First-principles data

ilmenite-type MgGeO3 in R-3, -2% uniaxial strain parallel to [0001] by WC => mean atomic volume 9.9 Å^3/atom [observed: unstrained MgGeO3 (R-3): volume = 9.67 Å³/atom (diffraction)]
AgCuSb in F-43m by PBEsol => mean atomic volume 18.9 Å^3/atom
HfTi2Te6 in P-31m by r2SCAN+rVV10 => mean atomic volume 28.5 Å^3/atom
PbSbO2Br in P21/m by r2SCAN => mean atomic volume 22.9 Å^3/atom
TaPd3 in Pmmn by EAM (force field) => mean atomic volume 15.8 Å^3/atom [observed: TaPd3 (I4/mmm): volume = 15.01 Å³/atom (diffraction)]
Cu3Sc3SiSe8 in P-4 by r2SCAN+SOC => mean atomic volume 24.6 Å^3/atom
Al7P2As3N2 in R3m by HSE06 => mean atomic volume 18.3 Å^3/atom
Al2Se2Te in Immm by PET-OMAD-S (machine-learned potential) => mean atomic volume 23.6 Å^3/atom
ScIn2N3 in P3m1 by PBEsol => mean atomic volume 15.0 Å^3/atom
BSCl in P21/m by LDA => mean atomic volume 17.4 Å^3/atom
NiPt3Al8 in Pm-3m by PBEsol => mean atomic volume 16.5 Å^3/atom
Ge3Sn2S3Se2 in R3m, at 2 gigapascals by PET-OMAD-S (machine-learned potential) => mean atomic volume 21.2 Å^3/atom
cubic inverse perovskite Ca3GeO, +1.5% uniaxial strain parallel to [001] by BEEF-vdW => mean atomic volume 21.8 Å^3/atom [observed: unstrained Ca3GeO (Pm-3m): volume = 21.14 Å³/atom (diffraction)]
NbRuSi in P-6m2, +1% (10-10) biaxial strain by BLYP => mean atomic volume 15.9 Å^3/atom
BaAg2SnO4 in I222 by r2SCAN => mean atomic volume 16.6 Å^3/atom
Cu2Ge2STe3 in R3m by HSE06 => mean atomic volume 21.5 Å^3/atom
Ge7C9 in P3m1 by PBEsol => mean atomic volume 11.3 Å^3/atom
Zn3Al in P-1 by PET-OMat-S (machine-learned potential) => mean atomic volume 15.7 Å^3/atom
Ti3ZnC in Pm-3m by rSCAN => mean atomic volume 14.3 Å^3/atom
Zn3Si in Pmmm by r2SCAN => mean atomic volume 14.6 Å^3/atom
Cu5In in P-62m by AM05 => mean atomic volume 12.8 Å^3/atom
KInMo2O8 in P-3m1 by r2SCAN => mean atomic volume 17.7 Å^3/atom [observed: KInMo2O8 (Pnma): volume = 15.81 Å³/atom (diffraction)]
Pb6S2Te3Se in Amm2 by HSE06 => mean atomic volume 31.5 Å^3/atom
Al3BAs2P2 in Fmm2 by PBEsol => mean atomic volume 19.0 Å^3/atom